First-principles data

DFT (r2SCAN) run on NbMo6N4 (space group #12) finished: ω_log (r2SCAN) = 20.9 meV, defect-free London length λL with the r2SCAN functional = 76 nm, ξ_clean = 36 nm, spread of SC gap Δ(k) over the FS, r2SCAN = 43 %, λep⟨(ħω)²⟩ with the r²SCAN functional = 616 meV²
r2SCAN+rVV10 run on alpha-manganese(II) telluride, (20-23) face finished: valence band maximum below the vacuum level = 4.79 eV [experiment: MnTe (P63mc): ionisation energy = 5 eV (film, UPS work function plus XPS valence-band maximum)]